{"compound": "SnTiS3Se", "space_group": "#6", "method": "rVV10", "E_form [eV/atom]": -0.83}
{"compound": "Sr2ZnCdO2Se2", "space_group": "Cm", "method": "DFT-r2SCAN", "mean atomic volume [Å^3/atom]": 22.4}
{"compound": "GaLa2Si2", "space_group": "#71", "method": "DFT-r2SCAN", "room-temperature resistivity [μΩ-cm]": 64.4}
{"compound": "ordered InAs0.75Sb0.25", "space_group": "#160", "system": "-1.5% biaxial strain in the (0001) plane", "method": "PBEsol0", "calculated energy band gap [eV]": 0.23}
{"compound": "K2RbNaOI2", "space_group": "#107", "method": "r2SCAN+D3(BJ)", "remark": "without LO-TO splitting", "highest optical phonon frequency at Γ [1/cm]": 356}
{"compound": "AlB4N5", "space_group": "I-4m2", "system": "+2% uniaxial strain along [110], other dimensions held", "method": "DFT-PBEsol", "energy relative to the unstrained structure [meV per atom]": 4.772, "applied uniaxial stress (σ > 0 for tension) [GPa]": 11.83}
{"compound": "Ga5PAsSb3", "space_group": "#44", "method": "DFT-r2SCAN", "E_form [eV/atom]": -0.29}
{"compound": "zinc-blende BP", "space_group": "F-43m", "system": "+3% shear strain between [001] and [110]", "method": "DFT-r2SCAN", "energy relative to the unstrained structure [meV per atom]": 6.511, "shear stress component [GPa]": 5.977}
{"compound": "Pb4SSe2Te", "space_group": "#25", "method": "optB86b-vdW", "mean atomic volume [Å^3/atom]": 29.9}
{"compound": "VSiW", "space_group": "I4mm", "method": "DFT-HSE06", "remark": "doubtful: differences from other cells or methods may come from unequal k-meshes, smearings or other settings", "frequency of the lowest Γ-point optical mode (negative values denote imaginary frequencies) [1/cm]": 154.1}
{"compound": "Li2H6PtO6", "space_group": "#147", "system": "-1.5% biaxial strain in the (0001) plane", "method": "HSE06+D3", "cell length a [Å]": 5.231, "c [Å]": 4.501, "volumetric mass density [g/cc]": 4.841, "average nearest-neighbor distance [Å]": 1.178, "shortest H–neighbor distance in the first coordination shell [Å]": 0.972, "maximum first-shell bond length around hydrogen [Å]": 0.972, "lab value": "unstrained Li2H6PtO6 (P-3): a = 5.341 Å"}
{"compound": "A15 Cr3Ge", "method": "PET-OMAD-S (machine-learned potential)", "frequency of the lowest Γ-point optical mode (negative values denote imaginary frequencies) [1/cm]": 156.5}
{"compound": "HgSrAsI", "space_group": "#166", "method": "HSE06+D3(BJ)", "mean atomic volume [Å^3/atom]": 30.8}
{"compound": "ordered Mg0.4Zn0.6O", "space_group": "#160", "method": "mBJ", "electron effective mass [m₀]": 0.39}
{"compound": "RhRuMnGe", "space_group": "#216", "method": "PBEsol+SOC", "net magnetization [Bohr magnetons per atom]": 1.00}
{"compound": "Sn3Pt3Zr2Hf", "space_group": "#38", "system": "on the lattice of HfZr2Pt3Zn3", "method": "DFT-PBEsol", "electronic density of states near the Fermi level (within about 0.2 eV) [states/eV per atom]": 0.726}